First-principles data

According to r2SCAN meta-GGA, CdZnSnSe4 (I-4) has a theoretical minimum direct band gap of 1.327 eV. At the DFT-LDA level, the Pd-Cu-In compound Pd3Cu2In2 (No. 12) (remark: doubtful: it includes the strain energy of another functional's geometry) shows a formation enthalpy of -0.33 eV atom⁻¹. At the vdW-DF-cx level, hafnium aluminum nitride (Hf3AlN2) (No. 71) shows a density of states within about 0.2 eV of the Fermi energy of 0.301 states/eV per atom. According to DFT-LDA, Co (R-3m) has a density of states within about 0.2 eV of the Fermi energy of 1.019 states/eV per atom, a mean Fermi speed of 3.088 10⁵ m/s, an electron spin polarization in an energy window around E_F of -53.47 % and a largest local spin magnetic moment μ_spin of 1.569 μ_B. Experimentally, Co (P63/mmc) has an ordered moment of 1.71 μB (powder, for Co).